Calculations on Ca2FeSbO6 [P21/m] with PBE+U yield a heat of formation of -2.5 eV per atom.
Calculations on C2 Hf1 Si1 [P3m1] with HSEsol yield a calculated E_g (direct) of 1.899 eV.
Calculations on a 2D sheet of Bi1 Ge1 S4 Sb1 with GGA-PBEsol yield a CBM depth below vacuum of 5.0 eV.
With CHGNet 0.3.0 (machine-learned potential), we obtain for YHg [Pm-3m] a polycrystalline longitudinal sound velocity of 2.775 km/s, a polycrystalline shear wave velocity of 0.969 km/s and a Θ_D (elastic) of 110.7 K.
Measurements on Al0.5In0.5N (alloy, wurtzite, P63mc) find an optical gap of 2.56 eV (film, sputtered on sapphire, degenerate n-type 10^20-10^21 cm-3, Burstein-Moss shifted). Calculations on InAlN2 [P3m1] (+0.8% biaxial strain in the (0001) plane) with GGA-PBEsol yield a calculated E_g (direct) of 0.957 eV.
Calculations on a 2D sheet of Mo2 Re1 S8 W1 (in-plane strain: -1.2%, biaxial) with GFN1-xTB (tight binding) yield a near-Fermi-level density of states (DOS, window half-width ≈ 0.2 eV) of 0.322 states/eV per atom, an energy relative to the unstrained structure of 3.186 meV per atom and an average in-plane stress σ_2D (+ tensile, − compressive) of -1.317 N/m.
Calculations on Cd2SSe [P-4m2] (-3.6% biaxial strain in the (001) plane, other dimensions held) with HSE06@PBE yield a calculated band gap of 1.7 eV.
Calculations on Cd4SSeTe2 [R3m] with Stillinger-Weber (force field) (remark: without LO-TO splitting) yield a highest optical phonon frequency at Γ of 343 cm⁻¹.
Calculations on ordered Hf0.5Ti0.5O2 [P2_1/c] (under +4.5% shear between [001] and [010]) with WC yield a hole effective mass (harmonic mean over directions) of 2.607 m₀, an energy relative to the unstrained structure of 13.38 meV per atom and a stress in shear of 8.396 GPa.
With PBE0, we obtain for InAlAs2 [F-43m] a calculated E_g (direct) of 2.180 eV.
Calculations on MnNiF4 [Cmmm] (+2% biaxial strain in the (001) plane) with GGA-PBEsol (remark: doubtful) yield a hole effective mass (harmonic mean over directions) of 3.069 m₀.
Calculations on B2 CoSi with r²SCAN yield a net spin moment of 0.4 μB per atom.
Calculations on Al4 Ni1 Pt1 Ru2 [R-3m] with LDA yield a heat of formation of -0.8 eV per atom.
Calculations on As1 Ca3 Sb1 [Pmm2] ((001) biaxial strain, ε = -1%) with GW (G₀W₀@PBE) yield a calculated E_g (direct) of 1.562 eV.
Calculations on C3 Pb1 Si3 Sn1 [P3m1] (uniaxial strain ε = +1.5% along [11-20]) with rev-vdW-DF2 yield a mean nearest-neighbor separation of 2.067 Å, a d_min(C–first shell) of 1.908 Å and a maximum distance from C to its first-shell neighbors of 2.197 Å.
In experiments on unstrained Al1 Cr4 Cu1 S8 (F-43m), the ordered moment is 2.2 μB (for Cr, 2 K, powder neutron diffraction). With GGA-PBE, we obtain for Al1 Cr4 Cu1 S8 [F-43m] ((111) biaxial strain, ε = +1%) a largest local magnetic moment (spin contribution) of 2.910 μB, an energy relative to the unstrained structure of 1.696 meV per atom and a mean in-plane stress σ_∥ (positive = tensile) of 1.652 GPa.
Calculations on In2Ga2P2SbAs [Cm] with PET-MAD-S 1.6 (machine-learned potential) yield a heat of formation of -0.3 eV per atom.
With TASK, we obtain for S1 Se1 Te2 Zn4 [Amm2] (pressure: 4 GPa) a hole effective mass (harmonic mean over directions) of 0.303 m₀.
Calculations on Mg6 S7 Zn1 [R-3m] ((0001) biaxial strain, ε = -1.5%) with GGA-PBE yield a strain component in the direction normal to (0001) of 0.811 %.
With r²SCAN, we obtain for a 2D sheet of Cl2 Co1 an IP of 7.0 eV.
When GaAlO3 (alloy, R-3c) is measured, the band gap is 6.45 eV (film, XPS energy-loss onset). Calculations on β-GaAlO3 [C2/m] (+3.6% biaxial strain in the (010) plane) with HSE06@PBE yield a calculated E_g (direct) of 4.618 eV.
With GGA-PBE, we obtain for B3 C3 Co23 [R3m] a largest local magnetic moment (spin contribution) of 2.000 μB.
With GFN1-xTB (tight binding), we obtain for SiGe [P3m1] (-1% biaxial strain in the (10-10) plane) a lowest ω_opt(Γ) (< 0 if imaginary) of 53.41 cm⁻¹.
As measured, Au (Fm-3m) has a volume of 16.96 Å³/atom (diffraction). With GGA-PBE, we obtain for Au a volume of 18 Å³ per atom.
With PBE+D3(BJ), we obtain for In8Se7S [Cm] a hole effective mass (harmonic mean over directions) of 0.119 m₀.
Calculations on YLu2AlN4 [R3m] (on the lattice of YSc2AlN4) with r²SCAN+SOC yield a calculated band gap of 0.2 eV.
In the lab, AlAs (zincblende, F-43m) shows a density of 3.76 g/cm³ (calculated from lattice parameter). With GGA-PBE, we obtain for B8 AlAs a density ρ of 4.547 g/cc, a mean nearest-neighbor separation of 2.651 Å, a unit cell dimension a of 3.791 Å, a cell length c of 5.981 Å and a minimum distance from Al to any other atom of 2.651 Å.
Calculations on Ba1 O1 [P4/nmm] with PET-MAD-S 1.6+D3(BJ) (machine-learned potential) yield a lowest ω_opt(Γ) (< 0 if imaginary) of 109.5 cm⁻¹.
Experimentally, unstrained ZnTe0.5Se0.5 (alloy, F-43m) has a band gap of 2.3 eV. Calculations on ordered ZnTe0.5Se0.5 [P-4m2] ((100) biaxial strain, ε = +0.5%) with RPBE yield a calculated E_g (direct) of 0.900 eV.
With GGA-PBEsol, we obtain for Cs1 I3 Pb1 [I4/mcm] (uniaxial strain ε = +2.4% along [100]) a CBM effective mass of 0.17 m₀.
Calculations on Sr2NbZrO6 [P4/mmm] with MACE-MPA-0 (machine-learned potential) yield a polycrystalline shear modulus in the Voigt-Reuss-Hill approximation of 77.58 GPa, an isotropic Young's modulus in the Voigt–Reuss–Hill (VRH) scheme of 200.2 GPa, an elastic stiffness constant C11 of 316.3 GPa, an elastic stiffness constant C12 of 81.01 GPa, an elastic stiffness constant C13 of 81.97 GPa and an elastic stiffness constant C33 of 306.5 GPa.
With SevenNet-l3i5 (machine-learned potential), we obtain for CoNi2Mn [P2/m] (remark: without LO-TO splitting) a highest optical phonon frequency at Γ of 329 cm⁻¹.